Simulation summary

orthorhombic VMoN$_{2}$ (space group Amm2) by DFT (PBEsol) → bulk modulus B 371 GPa
YScS2 (space group P4/mmm) by DFT (PBEsol) → bulk modulus B 105 GPa
orthorhombic CaPdZn (space group Imma) by DFT (PBEsol) → bulk modulus B 81 GPa
C15 ZrCr$_{2}$ (space group Fd$\bar{3}$m) by DFT (PBEsol) → bulk modulus B 194 GPa; vs lab value: bulk modulus 162 GPa (C15)
cubic LiNbOsPb (space group F$\bar{4}$3m) by DFT-LDA → bulk modulus B 178 GPa
rhombohedral Y$_{2}$IrNi$_{3}$ (space group R$\bar{3}$m) by DFT (PBEsol) → bulk modulus B 154 GPa
rhombohedral Hf$_{2}$TiC$_{2}$ (space group R$\bar{3}$m) by DFT (PBEsol) → bulk modulus B 167 GPa
tetragonal NbCoPdSi$_{2}$ (space group I$\bar{4}$m2) by PET-OMat-S (machine-learned potential) → bulk modulus B 183 GPa
WMo2S2Se4 (space group Cm) by PET-MAD-S 1.6+D3(BJ) (machine-learned potential) → bulk modulus B 45 GPa
monoclinic MgGa$_{2}$Te$_{2}$Se$_{2}$ (space group C2) by r2SCAN meta-GGA → bulk modulus B 34 GPa
orthorhombic lead fluoride by DFT (PBEsol) → bulk modulus B 51 GPa; vs lab value: bulk modulus 47 GPa (cotunnite type, orthorhombic, high-pressure synchrotron powder XRD)
Ti2MoC2Si (space group P3m1) by DFT (PBEsol) → bulk modulus B 220 GPa
CrVO4-type indium phosphate by r2SCAN meta-GGA → bulk modulus B 102 GPa; vs lab value: bulk modulus 97 GPa (powder, synchrotron XRD in a diamond anvil cell)
orthorhombic ScGaAl$_{2}$N$_{4}$ (space group Pmm2) by vdW-DF2 → bulk modulus B 156 GPa
rhombohedral BaPdAu$_{2}$ (space group R$\bar{3}$m) by DFT (PBEsol) → bulk modulus B 61 GPa
hexagonal YCu$_{2}$Al$_{3}$ (space group P6/mmm) by PET-OMAD-S (machine-learned potential) → bulk modulus B 95 GPa
hexagonal Sc$_{2}$TeS (space group P6$_{3}$/mmc) by PET-MAD-S 1.6 (machine-learned potential) → bulk modulus B 81 GPa
hexagonal Zr$_{4}$AsC$_{2}$S (space group P$\bar{6}$m2) by DFT (PBEsol) → bulk modulus B 177 GPa
hexagonal Ta$_{3}$AsP$_{2}$ (space group P$\bar{6}$m2) by PET-OMat-S (machine-learned potential) → bulk modulus B 188 GPa
CuAuAgIn2 (space group P3m1) by MACE-MPA-0 (machine-learned potential) → bulk modulus B 69 GPa
tetragonal AgCuHgSiTe$_{4}$ (space group I$\bar{4}$) by PET-OMat-S (machine-learned potential) → bulk modulus B 42 GPa
tetragonal Hf$_{2}$ZrAgN (space group P4/mmm) by PET-OMat-S (machine-learned potential) → bulk modulus B 156 GPa
trigonal Ta$_{4}$W$_{2}$Ti$_{3}$ (space group P$\bar{3}$m1) by PET-MAD-S 1.6 (machine-learned potential) → bulk modulus B 139 GPa
monoclinic Rb$_{4}$HIBr$_{2}$ (space group P2/m) by optB88-vdW → bulk modulus B 13 GPa
tetragonal BaRuNiAs$_{2}$ (space group I$\bar{4}$m2) by HSE06 hybrid DFT → bulk modulus B 85 GPa
trigonal K$_{2}$NaRhH$_{6}$ (space group P$\bar{3}$m1) by MACE-MPA-0 (machine-learned potential) → bulk modulus B 14 GPa
Ge3SiO8 (space group C2/m) by PET-OMAD-S (machine-learned potential) → bulk modulus B 236 GPa
tetragonal Pb$_{4}$CdTe$_{5}$ (space group I4/mmm) by DFT (PBEsol) → bulk modulus B 45 GPa
trigonal Ta$_{4}$W$_{2}$Ru$_{3}$ (space group P$\bar{3}$m1) by DFT (PBEsol) → bulk modulus B 269 GPa
Mg2Cd3S3Se2 (space group R3m) by PET-MAD-S 1.6+D3(BJ) (machine-learned potential) → bulk modulus B 56 GPa
ZrSn3TeSe7 (space group Pm) by rVV10 → bulk modulus B 32 GPa
monoclinic Cd$_{3}$Zn$_{3}$S$_{2}$Se$_{4}$ (space group Cm) by SevenNet-l3i5 (machine-learned potential) → bulk modulus B 53 GPa